DFT results

Within r2SCAN+D4, Mg2CdZn3Te6 in P3m1 is found to have a volume of 30.9 Å³/atom. MgYPd4 in F-43m was studied in HSE06 hybrid DFT (remark: without LO-TO splitting), where its highest zone-center phonon equals 289 cm-1. Within DFT (PBEsol), WPdNi in Cmcm is found to have a bulk modulus of 273 GPa. Within r2SCAN0+SOC, MgIn2SeS3 in P1, No. 1 (+3.6% axial strain along [100] at fixed cross-section) is found to have a calculated band gap of 3.58 eV. Within r2SCAN+D3(BJ), GaB3N2Sb2 in Imm2, No. 44 is found to have a density of states within about 0.2 eV of the Fermi level of 0.193 states/eV per atom. Within DFT (PBEsol), molybdenum triboride in R-3m, No. 166 (under biaxial strain of +2.4% in the (0001) plane) is found to have a lowest optical phonon at the zone centre (negative if imaginary) of 241.2 cm⁻¹. Mo2CoB2 in Immm, No. 71 was studied in r2SCAN meta-GGA, where its calculated band gap equals 0.00 eV. Within r2SCAN meta-GGA, Sb2AlNAs2 in P3m1, No. 156 (remark: without LO-TO splitting) is found to have a highest zone-center phonon of 400 cm-1. carbon dioxide in C2/c, No. 15 was studied in rVV10, where its lowest optical phonon at the zone centre (negative if imaginary) equals -49.07 cm⁻¹. Within DFT (PBEsol), Ge6STe5 in P-3m1, No. 164 is found to have an elastic constant C44 of 67.06 GPa, a Poisson's ratio (Hill average) of 0.194, a longitudinal speed of sound in a polycrystal of 4.317 km/s, a transverse speed of sound in a polycrystal of 2.660 km/s and an elastic Debye temperature of 300.6 K. V2Ir3Si in P4/mmm, No. 123 was studied in HSE06 hybrid DFT, where its calculated band gap equals 0.00 eV. MgHg5Se4Te2 in P3m1, No. 156 was studied in LAK, where its calculated band gap equals 0.00 eV. Within BEEF-vdW, In2S in P-3m1 is found to have a formation energy of -0.36 eV/atom. Within SCAN, ordered Ge0.1Sn0.9 in R3m, No. 160 (under biaxial strain of +3% in the (0001) plane) is found to have a density of states within about 0.2 eV of the Fermi level of 0.112 states/eV per atom. Within DFT (PBEsol), ordered Mg0.25Cd0.75 in I4/mmm, No. 139 is found to have a resistivity at 300 K of 5.9 μΩ cm. Within DFT (PBEsol), palladium diarsenide in C2/c, No. 15 is found to have a volume of 19.3 Å³/atom. Measurements on PdAs2 (Pa-3) find a volume of 17.81 Å³/atom (diffraction). AlB2-type niobium diboride in P6/mmm, No. 191 (sheared by +1.2% between the [11-20] and [0001] axes) was studied in r2SCAN meta-GGA (remark: without LO-TO splitting), where its highest zone-center phonon equals 796 cm-1. Within DFT (PBEsol), Cs4AuHCl2 in P2/m, No. 10 (under uniaxial strain of +0.5% in the [010] direction) is found to have an energy relative to the unstrained cell of 0.035 meV/atom and a uniaxial stress, positive in tension of 0.055 GPa. ordered Zr0.5Ti0.5Ni2Si2 in Cmmm, No. 65 was studied in DFT-LDA, where its volume equals 12.7 Å³/atom. Within OFR2, V2CuS4 in Imm2 (at 5 GPa) is found to have a density of states within about 0.2 eV of the Fermi level of 0.655 states/eV per atom. Within r2SCAN meta-GGA, ordered Ga0.75Al0.25Sb in P3m1, No. 156 is found to have a volume of 29.0 Å³/atom. Within SevenNet-l3i5 (machine-learned potential), L12 zirconium trialuminide in Pm-3m, No. 221 is found to have a volume of 17.3 Å³/atom. Experiment gives ZrAl3 (I4/mmm) a volume of 17.28 Å³/atom (diffraction). Cu2Sb-type manganese aluminum germanide (+2% axial strain along [001] at fixed cross-section) was studied in AM05, where its magnetic moment equals 0.73 μB/atom. Experiment gives unstrained MnAlGe (Cu2Sb type, P4/nmm) a saturation moment per atom of 0.567 μB. CuAl2-type iron digermanide (under biaxial strain of +1.6% in the (110) plane) was studied in LAK, where its magnetic moment equals 0.65 μB/atom.